formula, symmetry, system, theory, remark, result, experiment
tetragonal TiNbMoZn, No. 99, [001] axis strained uniaxially by -3%, N12, -, volume 15.6 Å³ per atom, -
tetragonal CuPd2In3, No. 123, -, r²SCAN+SOC, -, formation energy -0.35 eV per atom, -
orthorhombic W4Pd, No. 69, -, r²SCAN, -, electronic density of states near the Fermi level (within about 0.2 eV) 0.538 states/eV per atom, -
tetragonal FeCo2Mg4, No. 139, in the unit cell of FeCo2Al4, PBEsol+DMFT, -, calculated bandgap 0.00 eV, -
monoclinic RbSiH2, No. 5, -, PBEsol, -, lowest ω_opt(Γ) (< 0 if imaginary) 56.55 cm⁻¹; one-third of the trace of the high-frequency dielectric tensor 3.560; mean long-wavelength refractive index 1.887, -
monoclinic RhCuTe4, No. 10, pressure: 4 GPa, PBEsol+DMFT, -, largest persistent d-electron local moment in the paramagnet 0.045 Bohr magnetons; max. d-shell μ_inst 1.134 Bohr magnetons; mass enhancement m*/m 1.017, -
orthorhombic Ni2PdO4, No. 65, -, SevenNet-0 (machine-learned potential), not the ground state; doubtful: the cell and its end members may not have kept one structure, mixing energy relative to Ni3O4 and Pd3O4 in the Cmmm structure -89.47 meV per atom, -
NaSr2LaSe4, P2/m, -, RS-DDH+SOC, -, calculated bandgap 2.54 eV, -
o-HfO2, No. 29, shear strain of +2.4% between the [100] and [010] directions, HSE06+BSE, -, Eb (lowest direct exciton) 0.585 eV; lowest optically allowed excitonic transition energy 5.667 eV; refractive index n at 589 nm with electron-hole interaction 2.254, unstrained HfO2 (phase not stated): refractive index = 1.95 (infrared)
tetragonal Hf3CO2, No. 139, -, SevenNet-l3i5 (machine-learned potential), without LO-TO splitting, highest Γ-point phonon frequency 671 cm⁻¹, -
rhombohedral MgLa2GeO6, No. 148, [11-20] axis strained uniaxially by +3%, PBEsol, -, static k value 27.8, -
rhombohedral CdAlSbSe, No. 160, (0001) plane strained biaxially by -1%, GW (G0W0 from HSE06), -, calculated bandgap 1.57 eV, -
orthorhombic Na3Sr3Zn3Bi2As, No. 44, -, r²SCAN, -, As–neighbour distance averaged over the 8 closest atoms 3.189 Å, -
tetragonal TiSnS4, No. 82, -, PBEsol, doubtful, "one-third of the trace of the high-frequency dielectric tensor 7.308; lattice thermal conductivity at 300 K, averaged over x, y and z 1.030 W/m·K; phonon thermal conductivity along the c-axis at 300 K 1.431 W/m·K; average κL at 300 K (isotopically pure) 1.033 W/m·K; mean long-wavelength refractive index 2.703", -
rhombohedral YCuSTe, No. 166, -, LDA, -, hole effective mass (harmonic mean over directions) 0.496 m0, -
monoclinic In2AlAs2P, No. 8, -, PBEsol, -, volume 25.3 Å³ per atom, -
monoclinic Y5Si2O12, No. 12, -, HSE06, -, volume 12.1 Å³ per atom, -
rhombohedral LaAuZn2, No. 160, -, rMS-RPBEl, doubtful: it includes the strain energy of another functional's geometry, formation energy -0.48 eV per atom, -
α-Si3N4, -, -, LDA, -, calculated minimum direct band gap 4.556 eV, "optical gap = 5.6 eV (powder, diffuse reflectance edge)"
tetragonal Mg2YZn3, No. 123, -, HSE12s, -, bulk modulus B 52 GPa, -
Mg2ZnO3, I4/mmm, -1.2% uniaxial strain along [110], PET-MAD-S 1.6 (machine-learned potential), -, volume 9.4 Å³ per atom, -
NbW3, Immm, -, HSE06, doubtful, mean Fermi velocity ⟨vF⟩ 9.170 10⁵ m/s, -
Ga3P2As, P3m1, "+3% biaxial strain in the (0001) plane, other dimensions held", r²SCAN-L, -, calculated bandgap 0.97 eV, -
trigonal Zr3Ge2Sn, No. 156, -, r²SCAN, -, density ρ 6.301 g cm⁻³; avg. NN distance rNN 2.754 Å; unit-cell edge length a 4.584 Å; lattice parameter c 15.57 Å; mean bond length between the Zr site and its 4 nearest neighbours 2.841 Å, -
hexagonal HgScAu2Si2, No. 187, (0001) plane strained biaxially by +4.5%, r²SCAN, without LO-TO splitting, highest Γ-point phonon frequency 284 cm⁻¹, -
orthorhombic YSeI, No. 59, (001) plane strained biaxially by -1%, optB88-vdW, -, volume 35.0 Å³ per atom, -
trigonal ordered Si0.5Sn0.5, No. 156, -, LDA, -, calculated minimum direct band gap 0.309 eV, -
GeSn6C, P3m1, -1.2% biaxial strain in the (0001) plane, PBEsol, -, volume 27.7 Å³ per atom, -
1T-PdSe2, P-3m1, at 1 GPa, r²SCAN+rVV10, -, volume 19.5 Å³ per atom, PdSe2 (Pbca) at ambient pressure: volume = 21.20 Å³/atom (diffraction)
monoclinic K2MgGeSe3S, No. 8, -, vdW-DF2, -, mixing energy relative to K2MgGeSe4 and K2MgGeS4 in the I-42m structure 4.677 meV per atom, -
orthorhombic CaAg3Au2, No. 44, -, HISS+SOC, -, volume 20.1 Å³ per atom, -
HfS, I41md, -1% biaxial strain in the (001) plane, BEEF-vdW, without LO-TO splitting, highest Γ-point phonon frequency 356 cm⁻¹, -